Computed values

We ran PBE+D3 on Si5C3Ge2 (space group Cm) (+2.4% uniaxial strain along [001]) and found that its D(E) averaged from about 0.2 eV below to about 0.2 eV above EF is 0.222 states/eV per atom. We ran GGA-PBEsol on TiBiFe2O6 (space group R3) (remark: not the ground state) and found that its D(E) averaged from about 0.2 eV below to about 0.2 eV above EF is 0.578 states/eV per atom, its electron spin polarization in an energy window around EF is -98.58 % and its highest spin magnetic moment among all atomic sites is 3.797 μB. We ran GGA-PBE on TiHf2C2N (space group I4mm) (-4.5% uniaxial strain along [110], other dimensions held) and found that its D(E) averaged from about 0.2 eV below to about 0.2 eV above EF is 0.227 states/eV per atom. We ran DFT-LDA on Fe2Ni (space group P-3m1) (-3.6% biaxial strain in the (0001) plane, other dimensions held) and found that its D(E) averaged from about 0.2 eV below to about 0.2 eV above EF is 1.200 states/eV per atom, its average vF is 2.721 10⁵ m/s, its electron spin polarization in an energy window around EF is -66.31 % and its highest spin magnetic moment among all atomic sites is 2.559 μB. When purple plague (AuAl2) (space group Fm-3m) (+0.5% uniaxial strain along [111]) is calculated with LDA (VWN), the D(E) averaged from about 0.2 eV below to about 0.2 eV above EF is 0.307 states/eV per atom and the average vF is 10.87 10⁵ m/s. When Hf2SiO (space group R-3m) is calculated with GGA-PBE (remark: doubtful), the D(E) averaged from about 0.2 eV below to about 0.2 eV above EF is 0.248 states/eV per atom. When PbSiGe₂ (space group P-4m2, no. 115) (on the lattice of SnSiGe2) is calculated with WC (remark: doubtful), the D(E) averaged from about 0.2 eV below to about 0.2 eV above EF is 0.090 states/eV per atom. We ran GGA-PBEsol on YZrPt₄ (space group F-43m, no. 216) (at 5 GPa) and found that its D(E) averaged from about 0.2 eV below to about 0.2 eV above EF is 0.593 states/eV per atom. When AlSn (space group C2/m) is calculated with r2SCAN meta-GGA, the D(E) averaged from about 0.2 eV below to about 0.2 eV above EF is 0.506 states/eV per atom. We ran GGA-PBEsol on WC-type NbN (-1.2% biaxial strain in the (10-10) plane) and found that its D(E) averaged from about 0.2 eV below to about 0.2 eV above EF is 0.122 states/eV per atom, its ΔE vs. the undeformed cell is 7.531 meV atom⁻¹ and its half-trace of the in-plane stress tensor (compression negative) is -9.278 GPa. We ran GGA-PBEsol on CrSe (space group P6₃/mmc, no. 194) and found that its D(E) averaged from about 0.2 eV below to about 0.2 eV above EF is 0.878 states/eV per atom, its average vF is 2.881 10⁵ m/s and its highest spin magnetic moment among all atomic sites is 2.619 μB. In the lab, it shows an ordered moment of 2.9 μB (powder, for Cr, in the basal plane, neutron diffraction). We ran GGA-PBE on CuCo₄Ni₃ (space group P-4m2, no. 115) and found that its D(E) averaged from about 0.2 eV below to about 0.2 eV above EF is 1.115 states/eV per atom, its electron spin polarization in an energy window around EF is -71.69 % and its highest spin magnetic moment among all atomic sites is 1.739 μB. When BaSrHgP₂ (space group P3m1, no. 156) (on the lattice of BaSrHgAs2) is calculated with GGA-PBEsol (remark: doubtful), the D(E) averaged from about 0.2 eV below to about 0.2 eV above EF is 0.159 states/eV per atom. When AlCNi3 (space group Pm-3m) is calculated with DFT-LDA, the D(E) averaged from about 0.2 eV below to about 0.2 eV above EF is 0.395 states/eV per atom, the modulus of rigidity (Hill average) is 88.55 GPa, the VRH Young's modulus is 237.4 GPa, the second-order elastic constant C11 is 462.8 GPa, the second-order elastic constant C12 is 140.6 GPa and the second-order elastic constant C44 is 57.93 GPa. We ran r2SCAN meta-GGA on CrB (space group Cmcm, no. 63) (+1% uniaxial strain along [010]) and found that its D(E) averaged from about 0.2 eV below to about 0.2 eV above EF is 0.609 states/eV per atom, its average vF is 3.592 10⁵ m/s, its ΔE vs. the undeformed cell is 1.485 meV atom⁻¹ and its uniaxial stress (tension positive) is 5.491 GPa. When Zr₄CN₃ (space group Pm-3m, no. 221) is calculated with GGA-PBEsol, the D(E) averaged from about 0.2 eV below to about 0.2 eV above EF is 0.290 states/eV per atom, the modulus of rigidity (Hill average) is 169.9 GPa, the VRH Young's modulus is 419.1 GPa, the second-order elastic constant C11 is 569.9 GPa, the second-order elastic constant C12 is 108.5 GPa and the second-order elastic constant C44 is 138.1 GPa. When CoIr₂NiSi₄ (space group Pm, no. 6) (-1% biaxial strain in the (001) plane) is calculated with GGA-PBE, the D(E) averaged from about 0.2 eV below to about 0.2 eV above EF is 0.301 states/eV per atom, the ΔE vs. the undeformed cell is 2.999 meV atom⁻¹ and the half-trace of the in-plane stress tensor (compression negative) is -3.392 GPa. When AlNbO₂Se₂ (space group Cmmm, no. 65) is calculated with TPSS, the D(E) averaged from about 0.2 eV below to about 0.2 eV above EF is 0.380 states/eV per atom. We ran LDA (VWN) on Cr₃C₂N (space group P-62m, no. 189) (-0.8% biaxial strain in the (0001) plane) (remark: doubtful) and found that its D(E) averaged from about 0.2 eV below to about 0.2 eV above EF is 0.403 states/eV per atom. We ran GGA-PBE on AlCu (space group P4/mmm, no. 123) and found that its D(E) averaged from about 0.2 eV below to about 0.2 eV above EF is 0.341 states/eV per atom and its average vF is 9.605 10⁵ m/s. When La₂PdCuSb₄ (space group P-4m2, no. 115) is calculated with GGA-PBE, the D(E) averaged from about 0.2 eV below to about 0.2 eV above EF is 0.435 states/eV per atom. When GaAl₂ (space group P-3m1, no. 164) is calculated with PBEsol+SOC, the D(E) averaged from about 0.2 eV below to about 0.2 eV above EF is 0.391 states/eV per atom and the average vF is 14.35 10⁵ m/s. When Zr₃N₂ (space group R-3c, no. 167) (-1% biaxial strain in the (10-10) plane) is calculated with GGA-PBEsol, the D(E) averaged from about 0.2 eV below to about 0.2 eV above EF is 0.407 states/eV per atom, the ΔE vs. the undeformed cell is 3.972 meV atom⁻¹ and the half-trace of the in-plane stress tensor (compression negative) is -4.349 GPa. When Ti₂TaAlRu₄ (space group P4/mmm, no. 123) is calculated with PW91, the D(E) averaged from about 0.2 eV below to about 0.2 eV above EF is 0.192 states/eV per atom. When Mg₂PtPd (space group Fm-3m, no. 225) (-1% uniaxial strain along [111]) is calculated with r2SCAN meta-GGA, the D(E) averaged from about 0.2 eV below to about 0.2 eV above EF is 0.346 states/eV per atom, the average vF is 8.125 10⁵ m/s, the ΔE vs. the undeformed cell is 0.952 meV atom⁻¹ and the uniaxial stress (tension positive) is -1.960 GPa. When Rh₂Cu (space group I4/mcm, no. 140) (+1.5% biaxial strain in the (100) plane) is calculated with WC, the D(E) averaged from about 0.2 eV below to about 0.2 eV above EF is 1.542 states/eV per atom, the electron spin polarization in an energy window around EF is -7.79 % and the highest spin magnetic moment among all atomic sites is 0.753 μB. When TiZrCN (space group R3m, no. 160) is calculated with GGA-PBEsol, the D(E) averaged from about 0.2 eV below to about 0.2 eV above EF is 0.301 states/eV per atom and the average vF is 6.678 10⁵ m/s. When PtCo₃Si₄ (space group Amm2, no. 38) (+1.5% biaxial strain in the (010) plane) is calculated with GGA-PBEsol, the D(E) averaged from about 0.2 eV below to about 0.2 eV above EF is 0.601 states/eV per atom, the electron spin polarization in an energy window around EF is -16.76 %, the highest spin magnetic moment among all atomic sites is 0.408 μB, the ΔE vs. the undeformed cell is 4.208 meV atom⁻¹ and the half-trace of the in-plane stress tensor (compression negative) is 4.110 GPa. When FeNi₃ (space group I4/mmm, no. 139) is calculated with WC, the D(E) averaged from about 0.2 eV below to about 0.2 eV above EF is 1.020 states/eV per atom, the average vF is 2.352 10⁵ m/s, the electron spin polarization in an energy window around EF is -67.93 % and the highest spin magnetic moment among all atomic sites is 2.832 μB. In experiments on FeNi3 (Cu3Au type, Pm-3m), the ordered moment is 2.97 μB (for Fe, ordered, neutron diffraction). When V2Fe3CoGa2 (space group R3m) is calculated with GGA-PBEsol, the D(E) averaged from about 0.2 eV below to about 0.2 eV above EF is 0.692 states/eV per atom, the electron spin polarization in an energy window around EF is 67.28 % and the highest spin magnetic moment among all atomic sites is 0.414 μB. We ran GGA-PBEsol on LaTiAl₂O₆ (space group Imm2, no. 44) (on the lattice of LaYAl2O6) and found that its D(E) averaged from about 0.2 eV below to about 0.2 eV above EF is 0.201 states/eV per atom, its electron spin polarization in an energy window around EF is 99.98 % and its highest spin magnetic moment among all atomic sites is 0.874 μB. We ran optB88-vdW on LaIrSi₃ (space group I4mm, no. 107) (-3% biaxial strain in the (001) plane) and found that its D(E) averaged from about 0.2 eV below to about 0.2 eV above EF is 0.295 states/eV per atom, its ΔE vs. the undeformed cell is 24.31 meV atom⁻¹ and its half-trace of the in-plane stress tensor (compression negative) is -7.228 GPa.